First-principles data

(100) Ag₂CuInS₄ surface (I-4, tetragonal), 5.6 Å thick film
functional: PBEsol
surface energy σ: 0.43 J/m²

ordered Al₀.₂₅In₀.₇₅Se (Cm, monoclinic)
functional: r2SCAN+D3(BJ)
directionally averaged hole effective mass (harmonic mean): 0.304 m0
VRH shear modulus G: 15.71 GPa
Young's modulus (Voigt–Reuss–Hill average): 39.56 GPa
formation energy referenced to the R3m phases of InSe and AlSe: 2.58 meV/atom
Poisson's ratio (Voigt–Reuss–Hill average): 0.259

CuSbS₂ (copper antimony disulfide) (C2/c, monoclinic)
functional: PBEsol
formation energy per atom: -0.16 eV per atom
measured: CuSbS2 (Pnma): formation enthalpy = -127 kJ/mol (at 298 K, by electromotive force measurements)

EuZn₁₁ (I4₁/amd, tetragonal), Au atom occupying a Zn lattice site (site 1 of 3), sublattice concentration 1/22
functional: PBEsol
N(E) within ~0.4 eV of E_F: 0.726 states/eV per atom
spin polarisation in the vicinity of the Fermi level: 72.01 %
total magnetization of the cell: 13.82 Bohr magnetons
max. atomic spin moment m_s: 6.764 Bohr magnetons

(110) AuInSn surface (F-43m, cubic), 7.0 Å thick film
functional: HSEsol+SOC
WF: 4.41 eV

SrMgZnSb₂O₈ (P3, trigonal)
functional: PBEsol+D3
remark: doubtful: it includes the strain energy of another functional's geometry
formation energy per atom: -1.82 eV per atom

β-mercury sulfide (F-43m, cubic), Mn atom occupying a Hg lattice site, sublattice concentration 1/16
functional: LC-ωPBE
computed widest DOS gap near the Fermi level E_F: 5.066 eV
computed energy gap between occupied and unoccupied states: 5.066 eV
total magnetization of the cell: 5 Bohr magnetons
max. atomic spin moment m_s: 4.462 Bohr magnetons
measured: HgS (F-43m): optical gap = 0.54 eV (film, absorption edge from transmission and reflection)

NiSe₂ (nickel diselenide) (P-3m1, trigonal), sheet, number of layers: 2
functional: HSE06+D3(BJ)
computed band gap: 0.00 eV